Calculations on PbSiP2 [I-42d] with HSE06 yield a lowest ω_opt(Γ) (< 0 if imaginary) of 46.86 1/cm. Calculations on wolframite-type InVO4 [P2/c] with PET-OMat-S (machine-learned potential) yield an atomic volume of 11.5 Å3/atom. When InVO4 (Cmcm) is measured, the volume is 13.53 Å³/atom (diffraction). With WC, we obtain for IrPdCuAl [F-43m] an electronic density of states near the Fermi level (within about 0.2 eV) of 0.378 states/eV per atom and a Fermi-surface average of v_F of 5.399 10⁵ m/s. With HSE06, we obtain for CuAg3Si2Se6 [P1] a lowest ω_opt(Γ) (< 0 if imaginary) of 29.69 1/cm.